First-principles data

## Rb6Mn3Cl14 [No. 143]
r2SCAN+U results
bulk modulus: 9 GPa

## NaBiO2 [No. 15]
DFT-r2SCAN results
bulk modulus: 47 GPa

## Y2Ru2O7 [Fd-3m]
DFT-r2SCAN results
bulk modulus: 208 GPa

## La3Ga5GeO14 [P3]
DFT-r2SCAN results
bulk modulus: 145 GPa

## Ba2AgInO4 [P4/mmm]
DFT-r2SCAN results
bulk modulus: 88 GPa

## CuCr2O4 [I41/amd]
r2SCAN+U results
bulk modulus: 189 GPa
experimental value: bulk modulus = 152 GPa (powder, 300 K, diamond-cell X-ray diffraction in helium)

## Zr2InC MAX phase [No. 194]
DFT-r2SCAN results
bulk modulus: 127 GPa
experimental value: bulk modulus = 127 GPa (211 MAX phase, hexagonal, powder, high-pressure XRD in DAC)

## KCdSb [No. 129]
r2SCAN+rVV10 results
bulk modulus: 27 GPa